{"formula": "Pt3Al", "sg": "I4/mcm", "xc": "r2SCAN", "formation energy [eV per atom]": -0.73, "lab value": "Pt3Al (P4/mbm): formation enthalpy = -280 kJ/mol (quoted from the de Boer 1988 and Pretorius 1991 compilations)"}
{"formula": "orthorhombic Co₂Si", "xc": "r2SCAN", "mean linear thermal expansion at 300 K in the full quasi-harmonic approximation by r2SCAN [10⁻⁶/K]": 11.0, "share of the positive part of the expansion at 300 K that modes with a negative Grüneisen parameter cancel, by r2SCAN [%]": 0.00, "lab value": "linear thermal expansion coefficient = 9.4 10⁻⁶/K"}
{"formula": "MgO₁₂W₂Y₄", "sg": "#12", "xc": "r2SCAN", "density [g/cm³]": 6.40, "cohesive energy [eV/atom]": 6.81}
{"formula": "HfPtS₄", "sg": "#164", "case": "put: donor, on: anion, density: saturated, kelvin: 300, level: hse06-edges", "xc": "py-sc-fermi, on r2SCAN+rVV10's energies with HSE06's band edges", "log10 of the free electrons per cm³ at 300 K": 18.5, "log10 of the dissolved donor atoms per cm³": 18.5, "Fermi level at 300 K, below the conduction-band bottom [eV]": 0.09}
{"formula": "BaPd", "sg": "#194", "case": "H at an interstitial site", "xc": "r2SCAN", "remark": "in a cell of 24 atoms", "binding energy of one added H atom [eV]": 0.45, "volume that one added H atom takes up [Å³]": -28.7}
{"formula": "CdCu₂Po₄Sn", "sg": "#121", "xc": "r2SCAN+rVV10", "bulk modulus [GPa]": 45}
{"formula": "MgN₂Th", "sg": "#166", "xc": "r2SCAN", "bulk modulus [GPa]": 133}
{"formula": "WO3", "sg": "P212121", "xc": "r2SCAN", "density [g/cm³]": 5.71, "energy above competing phases [meV/atom]": 25, "cohesive energy [eV/atom]": 6.41, "lab value": "WO3 (P21/c): density = 7.16 g/cm³ (specific gravity), cohesive energy = 2439.8 kJ/mol (enthalpy of atomisation at 298.15 K)"}
{"formula": "Ba₄HfO₁₂Pt₂Ti", "sg": "#166", "case": "K atom occupying a Ba lattice site", "xc": "r2SCAN+rVV10, against HSE06's band edges", "dopant acceptor level above the valence-band top [eV]": 0.38, "defect's deepest level, from the nearer band edge [eV]": 0.38}
{"formula": "Mn3Ti2N5", "sg": "I4/mmm", "xc": "r2SCAN", "formation energy [eV per atom]": -1.11}
{"formula": "CuRb₂TaTe₄", "sg": "#70", "xc": "r2SCAN+rVV10", "volume [Å³ per atom]": 36.1}
{"formula": "Hf2GeSi3", "sg": "Amm2", "xc": "r2SCAN", "bulk modulus [GPa]": 132}